Computed values

compound, space group, system, functional, result, expt.
MoReS₃Te, "Pm, #6", -, r2SCAN+rVV10, unit-cell parameter a 5.622 angstrom; lattice constant b 3.232 angstrom; lattice parameter c 13.19 angstrom, -
Cs₂Zn₃S₄, "Ibam, #72", -, r²SCAN, unit-cell parameter a 5.831 angstrom; lattice constant b 11.35 angstrom; lattice parameter c 14.01 angstrom, -
Cs2CaI4, I4/mmm, -, r²SCAN, unit-cell parameter a 6.130 angstrom; lattice parameter c 19.30 angstrom, -
InGa₃Se₃S, "R3m, #160", "Cd_Ga (next to 1 Ga and 3 S), 1 out of 12", r2SCAN+D3(BJ), unit-cell parameter a 3.811 angstrom; lattice parameter c 47.78 angstrom; mean dopant-site bond length (CN = 4) 2.536 angstrom; relative change in volume per atom 0.334 %, -
YWO₄, "C2/c, #15", -, r²SCAN, unit-cell parameter a 6.763 angstrom; lattice constant b 10.99 angstrom; lattice parameter c 5.035 angstrom; crystal density 7.708 g/cc; mean NN distance 1.962 angstrom; lattice parameter β (conventional cell) 129.2 °, -
Ca₂Ni₃CuSi₂, "P3m1, #156", -, r²SCAN, unit-cell parameter a 3.981 angstrom; lattice parameter c 9.896 angstrom; crystal density 4.596 g/cc; mean NN distance 2.450 angstrom; closest atom–atom distance 2.307 angstrom, -
LaRhSi2, C2/c, -, r²SCAN, unit-cell parameter a 4.344 angstrom; lattice constant b 16.95 angstrom; lattice parameter c 4.202 angstrom, -
Ti4ZnN3, P63/mmc, "Al substituting for Zn, 12.5% Al", r²SCAN, unit-cell parameter a 2.993 angstrom; lattice parameter c 23.15 angstrom; mean dopant-site bond length (CN = 12) 2.905 angstrom; relative change in volume per atom 0.087 %, -
UB2C, Pmma, -, PBEsol, unit-cell parameter a 5.982 angstrom; lattice constant b 3.438 angstrom; lattice parameter c 4.067 angstrom, "a = 6.034, b = 3.518, c = 4.107 Å (powder diffraction, on the paper's own axes)"
RbSbS₂, "P1̄, #2", "P_S (site 3 of 4), 1 out of 16", HSE06, unit-cell parameter a 6.670 angstrom; lattice constant b 6.695 angstrom; lattice parameter c 12.21 angstrom; average distance from the impurity site to its closest neighbour 2.512 angstrom; relative change in volume per atom 2.038 %, -
La₃Ga, "P6₃/mmc, #194", -, r²SCAN, unit-cell parameter a 7.225 angstrom; lattice parameter c 5.313 angstrom, -
SiTe₂, "C2/c, #15", "Nb_Si, 1 out of 12", r2SCAN+D3(BJ), unit-cell parameter a 11.66 angstrom; lattice constant b 6.696 angstrom; lattice parameter c 6.438 angstrom; mean dopant-site bond length (CN = 4) 2.661 angstrom; relative change in volume per atom 0.423 %, -